DFT results

When a C atom occupying an O lattice site (site 1 of 4) in orthorhombic LaTaO4 (12.5% C doping) is calculated with HISS, the calculated largest Eg near the Fermi energy is 2.120 eV, the calculated energy gap between occupied and unoccupied states is 2.120 eV, the net magnetic moment of the simulation cell (spin only) is 2 μ_B and the highest spin moment of any atom is 1.138 μ_B. We ran HSE06 on trigonal SrCaCu2As2 [P-3m1, No. 164] and found that its calculated largest Eg near the Fermi energy is 0.537 eV and its calculated energy gap between occupied and unoccupied states is 0.537 eV. We ran PBEsol on a neutral Au vacancy in monoclinic CsK3Au2Sb2 [Pm, No. 6] (supercell size: 32 atoms) and found that its calculated largest Eg near the Fermi energy is 0.664 eV and its calculated energy gap between occupied and unoccupied states is 0.000 eV. As measured, undoped BaZrO3 (Pm-3m) has a band gap of 5.1 eV (powder, UV-vis diffuse reflectance). We ran HSE06 on a La atom occupying a Zr lattice site in cubic BaZrO3 (1 of 8 replaced) and found that its calculated largest Eg near the Fermi energy is 4.030 eV, its calculated energy gap between occupied and unoccupied states is 0.000 eV, its net magnetic moment of the simulation cell (spin only) is 1 μ_B and its highest spin moment of any atom is 0.205 μ_B. We ran HSE06 on a Cl atom occupying a S lattice site (site 2 of 3) in monoclinic Bi3PS3 [P21/m, No. 11] (1 of 12 replaced) and found that its calculated largest Eg near the Fermi energy is 0.879 eV and its calculated energy gap between occupied and unoccupied states is 0.000 eV. We ran r²SCAN+rVV10 on an As atom occupying a Si lattice site in gamma-Ni2SiO4 (1 of 8 replaced) and found that its calculated largest Eg near the Fermi energy is 1.046 eV and its calculated energy gap between occupied and unoccupied states is 0.677 eV. We ran HSE06 on a N atom occupying an O lattice site (5-fold site) in orthorhombic KNbO3 [Amm2, No. 38] (1 of 24 replaced) (remark: doubtful) and found that its calculated largest Eg near the Fermi energy is 1.871 eV. When a neutral Mg-on-Zn antisite defect in tetragonal MgCdZn2O4 [I-42m, No. 121] (supercell size: 32 atoms) is calculated with LDA (VWN), the calculated largest Eg near the Fermi energy is 0.949 eV and the calculated energy gap between occupied and unoccupied states is 0.949 eV. When a neutral Al-on-In antisite defect in monoclinic InAlS3 [C2/m, No. 12] (supercell size: 30 atoms) is calculated with HSE06+D3(BJ), the calculated largest Eg near the Fermi energy is 2.451 eV and the calculated energy gap between occupied and unoccupied states is 2.451 eV. We ran HSE06 on Te substituting for Se in MgCd3S2Se2 [Amm2] (1 in 8) and found that its calculated largest Eg near the Fermi energy is 1.931 eV and its calculated energy gap between occupied and unoccupied states is 1.931 eV. When cubic Mg3ZnO4 [P-43m, No. 215] is calculated with revTPSS, the calculated largest Eg near the Fermi energy is 2.737 eV and the calculated energy gap between occupied and unoccupied states is 2.737 eV. We ran HISS on a Cd atom occupying a Mg lattice site (site 2 of 2) in tetragonal Mg5Zn3O8 [I4/mmm, No. 139] (1 of 10 replaced) and found that its calculated largest Eg near the Fermi energy is 4.252 eV and its calculated energy gap between occupied and unoccupied states is 4.252 eV. When NaScAs2O7 [C2] is calculated with DD-RSH-CAM, the calculated largest Eg near the Fermi energy is 8.262 eV and the calculated energy gap between occupied and unoccupied states is 8.262 eV. We ran B3LYP on Ga substituting for Mg in MgNi2O4 [I41/amd] (1 in 4) and found that its calculated largest Eg near the Fermi energy is 0.754 eV, its calculated energy gap between occupied and unoccupied states is 0.000 eV, its net magnetic moment of the simulation cell (spin only) is 9 μ_B and its highest spin moment of any atom is 1.145 μ_B. We ran r²SCAN+rVV10 on a Ru atom occupying a W lattice site (4-fold site) in monoclinic La2W3O12 [C2/c, No. 15] (1 of 6 replaced) (remark: doubtful) and found that its calculated largest Eg near the Fermi energy is 1.330 eV. We ran PBE0 on a neutral Se self-interstitial in triclinic Re2SeTe3 [P-1, No. 2] (supercell size: 36 atoms) and found that its calculated largest Eg near the Fermi energy is 1.425 eV and its calculated energy gap between occupied and unoccupied states is 1.425 eV. We ran HSE06 on a neutral B-on-As antisite defect in rhombohedral GaBPAs [R3m, No. 160] (-1.2% biaxial strain in the (0001) plane of the ordered structure, 28-atom supercell) and found that its calculated largest Eg near the Fermi energy is 0.950 eV and its calculated energy gap between occupied and unoccupied states is 0.000 eV. We ran B1WC on trigonal Cd7HgS6Te2 [P3m1, No. 156] and found that its calculated largest Eg near the Fermi energy is 0.284 eV and its calculated energy gap between occupied and unoccupied states is 0.284 eV. We ran r2SCAN on an I atom occupying a Se lattice site (next to 1 Rh and 2 Sb) in a sheet of RhSbSe4 (1 of 24 replaced) and found that its calculated largest Eg near the Fermi energy is 0.875 eV and its calculated energy gap between occupied and unoccupied states is 0.000 eV. When a C atom occupying an As lattice site in orthorhombic Sr2CaNAs [Imma, No. 74] (1 of 6 replaced) is calculated with HSE06, the calculated largest Eg near the Fermi energy is 1.101 eV, the calculated energy gap between occupied and unoccupied states is 1.101 eV, the net magnetic moment of the simulation cell (spin only) is 1 μ_B and the highest spin moment of any atom is 0.738 μ_B. We ran r²SCAN+rVV10 on trigonal In6GaAlN8 [P3m1, No. 156] and found that its calculated largest Eg near the Fermi energy is 0.646 eV and its calculated energy gap between occupied and unoccupied states is 0.646 eV. We ran LDA on a neutral Mg-on-Ga antisite in MgGa2SnO6 [P-3m1] (40-atom cell) and found that its calculated largest Eg near the Fermi energy is 0.778 eV and its calculated energy gap between occupied and unoccupied states is 0.000 eV. Experiment gives MgMoO4 (C2/m) an optical gap of 4.97 eV (the energy at which the edge's Urbach tails converge, from 100 to 500 K, by optical absorption, on a single crystal). We ran HSE12 on wolframite-type MgMoO4 [P2/c] and found that its calculated largest Eg near the Fermi energy is 4.531 eV and its calculated energy gap between occupied and unoccupied states is 4.531 eV. When a S atom occupying an O lattice site in tetragonal AgBO2 [I-42d, No. 122] (1 of 16 replaced) is calculated with r²SCAN+D3(BJ), the calculated largest Eg near the Fermi energy is 1.235 eV and the calculated energy gap between occupied and unoccupied states is 1.235 eV.